Simulation summary

Compound & Symmetry & System & Method & Remark & Result & experiment \\
\hline
W₂SnS₃Se₃ & - & two-dimensional crystal & DFT-PBEsol & doubtful & work function 5.63 eV & - \\
monoclinic Al₂Mg₃N₄ & C2/c & (010) in-plane biaxial strain of -0.75% & PET-MAD-S 1.6 (machine-learned potential) & - & volume 10.8 Å³ per atom & - \\
Ga5AlN6 & P31m & -2% uniaxial strain along [11-20] & DFT-PBE & - & electron effective mass 0.19 electron masses & - \\
Ta4WCN4 & P3m1 & - & PET-OMat-S (machine-learned potential) & - & bulk modulus 333 GPa & - \\
delafossite copper gallium oxide & R3̄m & - & DFT-r2SCAN & - & volume 11.0 Å³ per atom & volume 11.32 Å³/atom (diffraction) \\
monoclinic Al₂GaBN₄ & Pm & - & PET-OMat-S (machine-learned potential) & - & lowest optical phonon at the zone centre (negative if imaginary) -217.8 cm⁻¹ & - \\
tetragonal ordered Si₂.₅Ge₁.₅C & I4̄m2 & (001) in-plane biaxial strain of +2% & DFT-PBE & - & lattice constant a 3.642 Å; lattice constant c 25.61 Å; density 3.737 g/cm³; mean distance to the nearest neighbour 2.178 Å; shortest distance from Si to its first shell of neighbours 2.068 Å; longest distance from Si to its first shell of neighbours 2.340 Å & - \\
orthorhombic SnGeSSe & Pmc2₁ & - & rev-vdW-DF2 & - & volume 24.2 Å³ per atom & - \\
CrTiCN & Cm & - & DFT-PBEsol & - & volume 9.0 Å³ per atom & - \\
tetragonal PbCdZnO₃ & P4mm & - & r²SCAN+rVV10 & - & volume 15.8 Å³ per atom & - \\
tetragonal MoSr₂O₄ & I4/mmm & external pressure of 6 GPa & r²SCAN+rVV10 & - & volume 13.5 Å³ per atom & - \\
orthorhombic ZnMg₅Se₆ & Cmmm & - & DFT-PBEsol & - & formation energy -1.11 eV per atom & - \\
IrRuCl6 & - & sheet & DFT-PBE & - & calculated band gap 0.00 eV & - \\
orthorhombic AlBa₃As₃ & Cmce & (001) in-plane biaxial strain of +4.5% & DFT-PBEsol & - & calculated smallest direct gap 0.567 eV & - \\
monoclinic MoZrTi₂Si₄ & Pm & - & DFT (LDA) & - & formation energy -0.70 eV per atom & - \\
monoclinic ordered Hf₀.₂₅Ti₀.₇₅O₂ & C2/m & +3% [010] uniaxial strain, lateral dimensions fixed & GFN1-xTB (tight binding) & - & hole mass (harmonic mean over directions) 0.810 m_e; energy relative to the unstrained cell 7.613 meV/atom; uniaxial stress, positive in tension 7.962 GPa & - \\
tetragonal CdFe₂O₄ (cadmium ferrite) & I4₁/amd & (001) in-plane biaxial strain of +2% & DFT-PBEsol & - & magnetic moment 0.00 μB per atom & - \\
orthorhombic Al₂GaN₃ & Pmmn & - & MACE-MPA-0 (machine-learned potential) & - & volume 8.8 Å³ per atom & - \\
cubic Laves phase Pd₂Sr & - & in the SrRh₂ lattice & RPBE & without LO-TO splitting & highest zone-center phonon 224 cm⁻¹ & - \\
Fe3Ag3Sb2 & P4mm & - & DFT-PBEsol & - & density of states within about 0.2 eV of the Fermi level 0.502 states/eV per atom; spin polarisation near the Fermi level -13.46 %; largest spin moment on one atom 2.505 μB & - \\
Au2Na & Fd-3m & - & PET-OMAD-S (machine-learned potential) & - & volume 19.7 Å³ per atom & volume 20.16 Å³/atom (diffraction) \\
hexagonal Cu₅W & P6₃22 & [11̄00]–[112̄0] shear strain: +5.4% & EAM (force field) & - & energy relative to the unstrained cell -18.57 meV/atom; shear stress -1.668 GPa & - \\
wurtzite cadmium telluride & - & - & DFT (LDA) & without LO-TO splitting & highest zone-center phonon 151 cm⁻¹ & CdTe (F-43m): highest zone-centre phonon 141 cm⁻¹ (Raman scattering) \\
monoclinic Sb₂SSeI₂ & P2₁/m & uniaxially strained by -1.6% along [001] & PET-MAD-S 1.6+D3(BJ) (machine-learned potential) & - & energy relative to the unstrained cell 0.490 meV/atom; uniaxial stress, positive in tension -0.327 GPa & - \\